First-principles data

trigonal BaFeO8S2 (P-3m1, no. 164) by PET-OMat-S (machine-learned potential) -> volume 15.2 Å³ per atom
orthorhombic Ca3H2Pb (Cmcm, no. 63) by r2SCAN+SOC -> volume 22.2 Å³ per atom [lab value: volume = 22.45 Å³/atom (296 K, diffraction)]
rhombohedral Co3CuTaTi (R3m, no. 160), +0.8% uniaxial strain parallel to [0001] by MACE-MPA-0 (machine-learned potential) -> volume 12.8 Å³ per atom
tetragonal N2OTaY (P4mm, no. 99) by HSE06 -> volume 14.0 Å³ per atom
TiRu5Al4 (P4/mmm), at 5 GPa by r2SCAN -> volume 13.2 Å³ per atom
monoclinic Br4HgPbTl2 (C2/m, no. 12), (100)-plane biaxial strain: -0.5% by PBEsol -> volume 32.2 Å³ per atom
Hf6Co4Cu5Au (Amm2), -1.6% uniaxial strain along [001] by HSE06 -> volume 15.6 Å³ per atom
Sn3Ge7Si2 (Cm), -1% biaxial strain in the (010) plane by PET-OMat-S (machine-learned potential) -> volume 25.8 Å³ per atom
orthorhombic PtSi2Ti (Pmmm, no. 47) by PBEsol -> volume 13.9 Å³ per atom
rhombohedral Ag3CuSe2 (R32, no. 155), (11-20)-plane biaxial strain: -1% by LDA -> volume 19.4 Å³ per atom
Rh2Ni3 (Immm), -1.5% biaxial strain in the (001) plane by PBEsol -> volume 11.5 Å³ per atom
trigonal Ag3Ba2NiSi2 (P3m1, no. 156) by HSE06 -> volume 24.1 Å³ per atom
D022 vanadium trialuminide, (110)-plane biaxial strain: +1% by LDA -> volume 14.3 Å³ per atom
In3Ga5Se5S3 (P3m1), at 2 GPa by PET-MAD-S 1.6+D3(BJ) (machine-learned potential) -> volume 23.7 Å³ per atom
rhombohedral Cl4CuLi3 (R3m, no. 160) by r2SCAN -> volume 19.9 Å³ per atom
orthorhombic Cu4La3Pd4 (Immm, no. 71), +1.5% uniaxial strain parallel to [100] by PBEsol -> volume 18.9 Å³ per atom
monoclinic Ge6Mo2NbPt2 (Cm, no. 8) by PET-OMat-S (machine-learned potential) -> volume 16.2 Å³ per atom
K2ZrTiO6 (Cm) by r2SCAN+rVV10 -> volume 13.2 Å³ per atom
cubic BaBiN3 (Pm-3m, no. 221) by MACE-MPA-0 (machine-learned potential) -> volume 18.1 Å³ per atom
SnIrF6 (R-3) by SevenNet-l3i5 (machine-learned potential) -> volume 17.1 Å³ per atom
Nb3Cr (P63/mmc) by PBEsol -> volume 16.5 Å³ per atom
tetragonal Cd2GaLiS4 (I-42m, no. 121) by MACE-MPA-0+D3(BJ) (machine-learned potential) -> volume 22.4 Å³ per atom
monoclinic IrO6Sr2Zr (C2/m, no. 12) by PBEsol -> volume 12.9 Å³ per atom
monoclinic BaO8V3 (P2_1/m, no. 11) by r2SCAN -> volume 13.5 Å³ per atom
cubic Cs2I6NaYb (Fm-3m, no. 225) by PBEsol -> volume 43.3 Å³ per atom
monoclinic Nb4Ta2Ti (C2/m, no. 12) by PBEsol -> volume 17.4 Å³ per atom
rhombohedral HgSSeZn (R3m, no. 160) by PET-MAD-S 1.6 (machine-learned potential) -> volume 24.3 Å³ per atom
triclinic C5H3BrN2O2 (P1, no. 1), under 4 GPa pressure by r2SCAN+D3(BJ) -> volume 9.9 Å³ per atom
monoclinic Al3GaInSb5 (Cm, no. 8), (001)-plane biaxial strain: +0.8% by GAM -> volume 32.7 Å³ per atom
monoclinic Ni2SiV (P2_1/m, no. 11), under 10 GPa pressure by PBEsol -> volume 10.9 Å³ per atom
monoclinic C4Te6 (P2_1/c, no. 14), under 4 GPa pressure by PET-OMAD-S+D3(BJ) (machine-learned potential) -> volume 20.4 Å³ per atom
tetragonal Ge2HfTa2 (P4/mbm, no. 127), +2% uniaxial strain parallel to [110] by r2SCAN -> volume 17.2 Å³ per atom